DFT results

crystal, space group, experimental value, functional, result
LuYS3, Pnma, -, HSE, calculated minimum vertical gap between the valence and conduction bands 3.41 eV; calculated E_gap with SO coupling 3.03 eV
Ga2GeTe, I-42d, -, HSE, calculated minimum vertical gap between the valence and conduction bands 1.13 eV; calculated E_gap with SO coupling 0.94 eV
PbSb2O6-type SrSb2O6, -, "band gap 5.0 eV (powder, optical)", HSE, calculated minimum vertical gap between the valence and conduction bands 5.06 eV; calculated E_gap with SO coupling 4.83 eV
Ga7Te10, R32, -, HSE, calculated minimum vertical gap between the valence and conduction bands 1.62 eV; calculated E_gap with SO coupling 1.45 eV
Rb3CuZn2Mo4O16, I-42d, -, HSE, calculated minimum vertical gap between the valence and conduction bands 3.28 eV
MgZnWO5, C2/m, -, HSE, calculated minimum vertical gap between the valence and conduction bands 4.87 eV; calculated E_gap with SO coupling 4.84 eV
Ti5WPt7Ge5Sb2, P1, -, r²SCAN, calculated minimum vertical gap between the valence and conduction bands 1.06 eV
Na3SF, Im-3, -, HSE, calculated minimum vertical gap between the valence and conduction bands 3.72 eV
LiB6C, Cmce, -, HSE, calculated minimum vertical gap between the valence and conduction bands 3.31 eV
CuAlS2, Pna21, "CuAlS2 (chalcopyrite, I-42d): band gap 3.5 eV (direct)", HSE, calculated minimum vertical gap between the valence and conduction bands 3.36 eV
RbB4CN3, C2/c, -, HSE, calculated minimum vertical gap between the valence and conduction bands 2.20 eV; calculated E_gap with SO coupling 2.20 eV
VPtAl, F-43m, -, HSE, calculated minimum vertical gap between the valence and conduction bands 0.88 eV; calculated E_gap with SO coupling 0.62 eV
InAlO3, Pna21, -, HSE, calculated minimum vertical gap between the valence and conduction bands 4.22 eV; calculated E_gap with SO coupling 4.19 eV; mass density 5.60 g cm⁻³; ΔE vs. competing phases 71 meV per atom
Mg2In3S6, P1, -, HSE, calculated minimum vertical gap between the valence and conduction bands 3.24 eV; calculated E_gap with SO coupling 3.09 eV; mass density 3.33 g cm⁻³; ΔE vs. competing phases 47 meV per atom
Sn8W8O33, P1, -, r²SCAN+U, calculated minimum vertical gap between the valence and conduction bands 1.63 eV
Ba2ZnS3, Pnma, "band gap 3.18 eV (powder, optical absorption spectrum)", HSE, calculated minimum vertical gap between the valence and conduction bands 2.94 eV; calculated E_gap with SO coupling 2.91 eV